Computed values

We ran r²SCAN+rVV10 on SrAu2GeSe4 (space group I222) and found that its average volume per atom is 26 Å3/atom.

When MnFe4Ga (space group P-1, no. 2) is calculated with r2SCAN, the average volume per atom is 13 Å3/atom.

We ran r²SCAN+rVV10 on CaTe (space group Pm-3m, no. 221) and found that its average volume per atom is 30 Å3/atom. Experimentally, CaTe (Fm-3m) has a volume of 31.93 Å³/atom (diffraction).

We ran r2SCAN on Li2CaSnO4 (space group I-42m, no. 121) and found that its average volume per atom is 12 Å3/atom.